Calculations on monoclinic ordered In$_{0.375}$Ga$_{0.625}$N (space group Pm, #6) with DFT (r2SCAN) yield a unit-cell parameter a of 5.387 Å, a length of lattice vector b of 3.303 Å and a c lattice constant of 11.56 Å.
In experiments on Ag6GeSO8 (I41/amd), a = 7.149, c = 18.063 Å (diffraction). Calculations on Ag6GeSO8 (space group I41/amd) with DFT (r2SCAN) yield a unit-cell parameter a of 6.977 Å, a c lattice constant of 18.29 Å, a theoretical density of 6.564 g cm⁻³, a mean nearest-neighbour distance of 1.861 Å and a mean bond length at the Ge site for 4-fold coordination of 1.767 Å.
With DFT (r2SCAN), we obtain for vanadium substituting for Nb in orthorhombic MoNbB$_{2}$ (space group Amm2, #38) (1 in 7) a unit-cell parameter a of 3.112 Å, a length of lattice vector b of 3.210 Å, a c lattice constant of 8.558 Å, an average distance from the dopant site to its 7 nearest neighbors of 2.340 Å and a relative change in volume per atom of -1.420 %.
With DFT (r2SCAN), we obtain for trigonal AlAgY (space group P31m, #157) a unit-cell parameter a of 7.224 Å and a c lattice constant of 4.231 Å.
Calculations on Ge substituting for Al in HfPdAgAl (space group F-43m) (1 in 8) with DFT (r2SCAN) yield a unit-cell parameter a of 6.468 Å, an average distance from the dopant site to its 8 nearest neighbors of 2.877 Å and a relative change in volume per atom of 0.102 %.
With DFT (r2SCAN), we obtain for monoclinic SnAl$_{11}$W$_{4}$Hf$_{8}$ (space group C2/m, #12) a unit-cell parameter a of 10.71 Å, a length of lattice vector b of 10.53 Å and a c lattice constant of 7.518 Å.
With DFT (r2SCAN), we obtain for tetragonal TaPO$_{5}$ (space group P4/nmm, #129) a unit-cell parameter a of 6.453 Å and a c lattice constant of 3.997 Å.
With DFT (PBEsol), we obtain for Pb substituting for Sn (PbSn) in cubic SnNi$_{4}$U (space group F$\bar{4}$3m, #216) (1 in 4) a unit-cell parameter a of 6.962 Å, an average distance from the dopant site to its 16 nearest neighbors of 2.939 Å and a relative change in volume per atom of 0.712 %.
With hybrid DFT (HSE06), we obtain for tetragonal Ag$_{3}$AsS$_{4}$ (silver thioarsenate) (space group I$\bar{4}$2m, #121) a unit-cell parameter a of 5.762 Å and a c lattice constant of 11.14 Å.
Calculations on P substituting for Se (PSe) (site 6 of 7) in monoclinic Sn$_{3}$GeSSe$_{7}$ (space group Cm, #8) (1 in 21) with r2SCAN+D3(BJ) yield a unit-cell parameter a of 13.57 Å, a length of lattice vector b of 3.766 Å, a c lattice constant of 13.03 Å, an average distance from the dopant site to its 3 nearest neighbors of 2.594 Å and a relative change in volume per atom of -2.473 %.
Calculations on B substituting for Si (BSi) (site 3 of 5) in monoclinic GeSi$_{5}$ (space group Cc, #9) (1 in 60) with DFT (r2SCAN) yield a unit-cell parameter a of 6.679 Å, a length of lattice vector b of 11.57 Å, a c lattice constant of 6.682 Å, an average distance from the dopant site to its 4 nearest neighbors of 2.080 Å and a relative change in volume per atom of -1.264 %.
Calculations on F substituting for S (FS) (site 3 of 3) in enargite-type Cu$_{3}$SbS$_{4}$ (1 in 16) with DFT (r2SCAN) yield a unit-cell parameter a of 7.577 Å, a length of lattice vector b of 6.486 Å, a c lattice constant of 6.213 Å, an average distance from the dopant site to its 4 nearest neighbors of 2.343 Å and a relative change in volume per atom of -1.426 %.
With DFT (r2SCAN), we obtain for cubic Zn$_{3}$BeS$_{4}$ (space group P$\bar{4}$3m, #215) a unit-cell parameter a of 5.259 Å.
With DFT (r2SCAN), we obtain for hexagonal GaRh$_{3}$CaGe (space group P$\bar{6}$m2, #187) a unit-cell parameter a of 5.646 Å and a c lattice constant of 3.713 Å.
With hybrid DFT (HSE06), we obtain for Pb2CdTeSe2 (space group C2) a unit-cell parameter a of 4.289 Å, a length of lattice vector b of 6.289 Å, a c lattice constant of 12.94 Å, a theoretical density of 7.731 g cm⁻³, a mean nearest-neighbour distance of 2.934 Å and a mean bond length at the Te site for 6-fold coordination of 3.146 Å.
Calculations on Pb substituting for Ag (PbAg) in alpha-silver gallium oxide (1 in 7) with DFT (r2SCAN) yield a unit-cell parameter a of 2.989 Å, a c lattice constant of 18.99 Å, an average distance from the dopant site to its 2 nearest neighbors of 2.323 Å and a relative change in volume per atom of 2.326 %.
Calculations on orthorhombic Al$_{3}$Ni$_{2}$PtCo$_{2}$ (space group Cmmm, #65) with DFT (r2SCAN) yield a unit-cell parameter a of 8.194 Å, a length of lattice vector b of 8.238 Å and a c lattice constant of 2.819 Å.
When H2CoO2 (P-3m1) is measured, a = 3.18, c = 4.64 Å (CdI2 type) and the density is 3.81 g/cm³ (β, C6 type). With r2SCAN+rVV10, we obtain for brucite-type H$_{2}$CoO$_{2}$ a unit-cell parameter a of 3.120 Å, a c lattice constant of 4.512 Å, a theoretical density of 4.058 g cm⁻³, a mean nearest-neighbour distance of 1.192 Å and an average interlayer spacing of 4.511 Å.
Calculations on Ga substituting for In (site 1 of 3) in CoIn6 (space group P4/mmm) (1 in 24) with DFT (r2SCAN) yield a unit-cell parameter a of 4.454 Å, a c lattice constant of 8.054 Å, an average distance from the dopant site to its 12 nearest neighbors of 3.250 Å and a relative change in volume per atom of -1.195 %.
As measured, LuTaO4 (P2/c) has a = 5.237, b = 5.424, c = 5.058 Å (M'-type fergusonite, P2/a, ceramic, P2/a setting, powder XRD, on the paper's own axes). Calculations on M'-lutetium tantalate with DFT (r2SCAN) yield a unit-cell parameter a of 5.055 Å, a length of lattice vector b of 5.426 Å and a c lattice constant of 5.232 Å.
With DFT (r2SCAN), we obtain for tetragonal Ga$_{2}$CuAsSe$_{2}$ (space group I$\bar{4}$m2, #119) a unit-cell parameter a of 3.962 Å and a c lattice constant of 16.93 Å.
With DFT (r2SCAN), we obtain for Ru substituting for Ge (RuGe) in tetragonal MgGeAs$_{2}$ (magnesium germanium arsenide) (space group I$\bar{4}$2d, #122) (1 in 8) a unit-cell parameter a of 5.947 Å, a c lattice constant of 11.12 Å, an average distance from the dopant site to its 4 nearest neighbors of 2.355 Å and a relative change in volume per atom of -0.353 %.
With DFT (PBEsol), we obtain for Ba2BiNbO6 (space group R3) a unit-cell parameter a of 5.958 Å and a c lattice constant of 16.34 Å.
With DFT (r2SCAN), we obtain for Pb substituting for In (PbIn) in rhombohedral Al$_{3}$InBAs$_{5}$ (space group R3m, #160) (1 in 4) a unit-cell parameter a of 3.967 Å, a c lattice constant of 49.31 Å, an average distance from the dopant site to its 4 nearest neighbors of 2.704 Å and a relative change in volume per atom of 0.898 %.